Calculated properties

Formula & Space group & System & observed & Theory & Remark & Result \\
\hline
AlBP2 & C2/m & +1% uniaxial strain along [010] & - & rev-vdW-DF2 & - & longest B bond length in the first coordination shell 2.129 Å; mean transverse strain ε$_{trans}$ -0.151 % \\
Cd4Zn3S7 & Imm2 & - & - & DFT-PBE & - & E$_f$ -0.69 eV per atom \\
NiPdTi$_2$Si$_4$ & No. 6 & - & - & DFT-PBE & - & calculated bandgap energy 0.00 eV \\
FeAsS & P21/c & - & volume = 14.62 Å³/atom (diffraction) & DFT-PBEsol & - & volume 14.0 Å³ per atom \\
zinc orthosilicate-II & - & under +4.5% shear between [110] and [001] & unstrained Zn2SiO4 (willemite, R-3): band gap = 5.4 eV & PBE+D3(BJ) & - & calculated minimum direct band gap 2.790 eV \\
rock-salt YSe & Fm-3m & - & volume = 23.76 Å³/atom (diffraction) & PET-OMat-S (machine-learned potential) & - & volume 24.0 Å³ per atom \\
CuAu-ordered In$_{0.5}$Ga$_{0.5}$P & No. 115 & - & In0.5Ga0.5P (alloy, F-43m): band gap = 1.9 eV (298 K, direct, disordered, lattice-matched to GaAs, spectroscopic ellipsometry) & WC & - & calculated bandgap energy 0.64 eV \\
ordered Ga$_{0.5}$Al$_{0.5}$As$_{0.5}$P$_{0.5}$ & No. 6 & -4.5% [010] uniaxial strain & - & GFN1-xTB (tight binding) & - & volume 21.7 Å³ per atom \\
InGaAl2O6 & R3 & - & - & MACE-MPA-0+D3(BJ) (machine-learned potential) & without LO-TO splitting & highest-frequency Γ mode without LO–TO splitting 686 cm^-1 \\
Cu3Ti-type SnCu$_3$ & - & - & volume = 14.05 Å³/atom (diffraction) & DFT (r2SCAN) & - & volume 14.1 Å³ per atom \\
ordered Hg$_{0.5}$Zn$_{0.5}$Se & No. 186 & - & - & Stillinger-Weber (force field) & - & G$_{Hill}$ 22.44 GPa; Hill-averaged Young's modulus 59.74 GPa; elastic stiffness c11 100.2 GPa; elastic stiffness c12 47.41 GPa; elastic stiffness c13 38.56 GPa; elastic stiffness c33 84.44 GPa \\
Mo$_3$TaS$_6$Se$_2$ & No. 6 & - & - & DFT-PBEsol & doubtful & near-Fermi-level density of states (DOS, window half-width ≈ 0.4 eV) 0.255 states/eV per atom \\
TaScP$_2$ & No. 164 & - & - & PET-MAD-S 1.6 (machine-learned potential) & - & K$_0$ 129 GPa \\
Sc$_2$YN$_3$ & No. 12 & (001) in-plane biaxial strain of +0.5% & - & PBE0 & - & calculated minimum direct band gap 2.407 eV \\
ordered IrNiGe$_{0.75}$Si$_{1.25}$ & No. 6 & - & - & DFT-PBEsol & - & E$_f$ -0.55 eV per atom \\
FeCo7 & P4/mmm & - & - & DFT (LDA) & - & near-Fermi-level density of states (DOS, window half-width ≈ 0.2 eV) 1.178 states/eV per atom; spin polarization near the Fermi level -63.49 %; highest spin moment of any atom 2.433 Bohr magnetons \\
MnSr$_2$S$_4$ & No. 139 & - & - & WC & - & total magnetic moment per atom 0.46 μB/atom \\
beta-Si3N4 & P63/m & +1.2% biaxial strain in the (0001) plane & unstrained Si3N4 (c (cubic), Fd-3m): band gap = 4.8 eV & DFT-PBEsol & - & calculated minimum direct band gap 4.480 eV \\
GeZnSSe & P-6m2 & - & - & rev-vdW-DF2 & - & D$_{calc}$ 3.878 g cm⁻³; mean distance to the closest neighbouring atom 2.417 Å; unit cell dimension a 3.815 Å; lattice parameter c 16.92 Å; avg. NN distance at the Ge site (3 neighbors) 2.607 Å \\
NiCoGeSi & No. 26 & -1.5% [100] uniaxial strain & - & MACE-MPA-0 (machine-learned potential) & - & volume 12.6 Å³ per atom \\
YSi$_2$TaO$_8$ & No. 119 & uniaxially strained by +2% along [100], zero transverse strain & - & DFT-PBEsol & - & calculated bandgap energy 3.19 eV \\
PtRu$_3$ & No. 44 & - & - & PW91 & - & near-Fermi-level density of states (DOS, window half-width ≈ 0.2 eV) 1.068 states/eV per atom; average band velocity magnitude at E$_F$ 3.962 10⁵ m/s \\
ordered NiGe$_{0.25}$Si$_{0.75}$ & No. 36 & - & - & DFT-PBEsol & - & near-Fermi-level density of states (DOS, window half-width ≈ 0.4 eV) 0.276 states/eV per atom \\
Hf5TiN6 & P4/mmm & - & - & MACE-MPA-0 (machine-learned potential) & - & E$_f$ -1.80 eV per atom \\
cubic SrRuO3 & Pm-3m & - & - & WC & doubtful: it includes the strain energy of another functional's geometry & E$_f$ -1.85 eV per atom \\
Mn2STe & P-6m2 & - & - & DFT-PBE & - & unit cell dimension a 3.772 Å; lattice parameter c 6.359 Å; D$_{calc}$ 5.712 g cm⁻³; mean distance to the closest neighbouring atom 2.641 Å; minimum first-shell coordination distance d$_{min}$ of Te 2.821 Å; longest Te bond length in the first coordination shell 2.821 Å \\
molybdenum sulfoselenide & No. 164 & (0001)-plane biaxial strain: +3.6%, cell clamped out of plane & - & PBE+D3(BJ) & doubtful & ε(0) 14.3 \\
Hf$_2$Si$_3$C$_3$Sn$_2$ & No. 160 & - & - & PET-OMat-S (machine-learned potential) & doubtful: it includes the strain energy of another functional's geometry & E$_f$ 0.37 eV per atom \\
6H-carborundum & - & (0001) in-plane biaxial strain of -0.8% & - & DFT-PBE & - & ε$_⊥$ (normal to the (0001) plane) 0.165 % \\
Si$_3$N$_2$O$_3$ & No. 36 & - & - & MACE-MPA-0 (machine-learned potential) & - & volume 9.4 Å³ per atom \\
ordered Hf$_{0.6}$Zr$_{0.4}$C & No. 12 & - & - & PET-OMat-S (machine-learned potential) & - & G$_{Hill}$ 162.3 GPa; Hill-averaged Young's modulus 394.2 GPa; Poisson's ratio ν$_H$ in the Hill approximation 0.214; polycrystalline longitudinal sound velocity 6.635 km s⁻¹; transverse sound velocity v$_t$ of the polycrystalline aggregate 4.000 km s⁻¹; elastic Debye temperature θ$_D$ 563.9 K \\
Ti$_5$CN$_4$ & No. 12 & - & - & GFN1-xTB (tight binding) & - & volume 9.3 Å³ per atom \\